cubic perovskite barium zirconate was studied in RPBE, where its theoretical Eg^dir equals 3.410 eV. In experiments on it, the smallest direct gap is 4.86 eV (cubic perovskite, UV-visible transmittance). LaGeAlTiO6 (F-43m) (on the lattice of LaSnAlTiO6) was studied in HSE06, where its theoretical Eg^dir equals 4.165 eV. Within PBE, tetragonal KLaMg2O4 (P4/mmm) is found to have a theoretical Eg^dir of 1.257 eV. Within LDA, moschelite (HgI) (I4/mmm) is found to have a theoretical Eg^dir of 1.787 eV.